First-principles data

Crystal & Symmetry & System & experimental value & Theory & Result \\
\hline
orthorhombic LaTh$_2$Ir$_3$Cd$_3$ & Amm2, #38 & - & - & PET-OMat-S (machine-learned potential) & formation energy -0.6 eV/atom \\
trigonal CdHgSeTe & P3m1, #156 & (11$\bar{2}$0) surface plane, 8.9 Å thick layer & - & HSEsol & calculated smallest direct gap 1.713 eV \\
rock-salt TiN & Fm-3m & (001) surface, 14.7 Å film & TiN (Fm-3m): work function 4.5 eV (approximate value) & PBE & work function 2.7 eV \\
InAlNSb & R3m & (11-20) surface, 5.8 Å film & - & PBE & calculated band gap 0.0 eV \\
Na$_2$SO$_4$-V & - & - & volume 12.67 Å³/atom (diffraction) & PBEsol & volume 13 Å³/atom \\
tetragonal MgZn$_5$O$_6$ & P$\bar{4}$m2, #115 & - & - & LDA & calculated band gap 1.1 eV \\
B2 CsCl & - & (110) surface plane, 23.0 Å thick layer & - & PBEsol & surface energy 0.2 J/m2 \\
hexagonal SbNbS$_4$ & P$\bar{6}$m2, #187 & - & - & PBE+D3(BJ) & density of states within about 0.4 eV of the Fermi level 0.544 states/eV per atom \\
orthorhombic TaWO$_4$ & Cmmm, #65 & - & - & PET-MAD-S 1.6 (machine-learned potential) & volume 11 Å³/atom \\
HfZrS4 & C2/m & sheet, 3 layers & - & PET-OMat-S+D3(BJ) (machine-learned potential) & cleavage energy 0.4 J/m2 \\
rhombohedral SnCdTe$_2$ & R$\bar{3}$m, #166 & (11$\bar{2}$0) surface plane, 8.7 Å thick layer & - & optB88-vdW & electron affinity 4.6 eV \\
rhombohedral InGaS$_2$ & R3m, #160 & atomically thin sheet, 1-layer & - & r2SCAN+D3(BJ) & formation energy -0.7 eV/atom \\
orthorhombic CdMg$_2$ZnO$_4$ & Amm2, #38 & - & - & PBE & mean electron effective mass 0.27 m_e \\
cubic Ni$_4$Mn$_3$Al & Im$\bar{3}$m, #229 & - & - & PBEsol & density 7.522 g/cm³; mean distance to the nearest neighbour 2.482 Å; lattice constant a 5.732 Å; mean distance from Al to its 8 nearest neighbours 2.482 Å; mean distance from Mn to its 8 nearest neighbours 2.482 Å \\
FeB-type LaSi & - & - & a = 8.392, b = 3.999, c = 6.062 Å (X-ray diffraction, on the paper's own axes) & r2SCAN & lattice constant a 8.498 Å; lattice constant b 4.012 Å; lattice constant c 6.071 Å \\
GeCr2SiTe6 & R3 & - & - & SCAN & largest spin moment on one atom 3.294 μB \\